First-principles data

Compound  Symmetry  Theory  Result  measured
K3Na3As2  Pn-3m  r2SCAN  enthalpy of formation -0.47 eV/atom  -
LuMg2TaN4  C2/c  r2SCAN  enthalpy of formation -1.46 eV/atom  -
CsLaYbTe3  Cmcm  PBE  enthalpy of formation -1.38 eV/atom  -
titanium  P6/mmm  r2SCAN  calculated density 4.67 g/cm^3; E_compound − E_competing phases 6 meV/atom; E_coh per atom 4.68 eV/atom; DOS at the Fermi level 0.74 per eV per atom  Ti (P63/mmc): cohesive energy = 4.86 eV per atom (0 K); Ti (phase not stated): density = 4510 kg/m³ (100 K)
LuBiO3  Pnma  DD-RSH-CAM with spin-orbit coupling  calculated E_g 4.12 eV  -
Cs2PdF6  Fm-3m  PBE  cell volume per atom 22.0 Å3/atom  volume = 20.25 Å³/atom (diffraction)
Lu2FeS4  Fd-3m  r2SCAN  calculated density 5.63 g/cm^3; E_compound − E_competing phases 52 meV/atom; E_coh per atom 5.36 eV/atom  -
magnesium tetraboride  Pnma  r2SCAN+rVV10  shear elastic modulus 119 GPa; tensile modulus 289 GPa  -
KNiF4  P21/c  HSE06  calculated E_g 3.00 eV  -
NaMgF3  R3c  r2SCAN+U  calculated density 3.05 g/cm^3  NaMgF3 (orthorhombic perovskite (neighborite), Pnma): density = 3.06 g/cm³
FeMoO4Cl  P4/nmm  r2SCAN+rVV10  cell volume per atom 16.1 Å3/atom  volume = 16.24 Å³/atom (diffraction)
CsCdAlTe3  C2221  r2SCAN  calculated density 4.55 g/cm^3  -
Li3EuBe2Ge2  R-3m  r2SCAN+rVV10  shear elastic modulus 46.7 GPa; tensile modulus 105 GPa  -
BaMg2Pb2  P4/nmm  r2SCAN  magnetic moment per atom 0.00 Bohr magnetons per atom  -
(C3H3N3)2(I2)  P-1  r2SCAN+D4  magnetic moment per atom 0.00 Bohr magnetons per atom  -
barium telluride  Pm-3m  r2SCAN  magnetic moment per atom 0.00 Bohr magnetons per atom  -
CoTiVS4  P-1  r2SCAN  cell volume per atom 16.4 Å3/atom  -
magnesium telluride  Pm-3n  HSEsol  calculated E_g 2.99 eV  MgTe (phase not stated): band gap = 3.6 eV
ordered Cd0.75Zn0.25Se  I-42m  DD-r2SCANH with spin-orbit coupling  DD-r2SCANH minimum direct gap minus fundamental gap 0.00 eV  -
scheelite-type rubidium periodate  -  the learned potential PET-MAD, at its own relaxed structure and not DFT's  volume V from ML-potential-only geometry optimization 19.07 Å3/atom; MLFF formation energy at the MLFF-optimized geometry -0.677 eV/atom; E_hull (ML potential only, no DFT relaxation) 121 meV/atom  -
Ti3AlN  Cmcm  r2SCAN  shear elastic modulus 110 GPa; tensile modulus 268 GPa  -
RbCu2O2F  I41md  HSE06  calculated smallest direct band-gap energy E_g,dir 3.54 eV  -
Zn(IO3)(OH)  Cc  r2SCAN+D4  enthalpy of formation -0.85 eV/atom  -
ScTi3TaC5  R3m  r2SCAN  calculated density 6.61 g/cm^3; E_compound − E_competing phases 44 meV/atom; E_coh per atom 7.29 eV/atom; DOS at the Fermi level 0.14 per eV per atom  -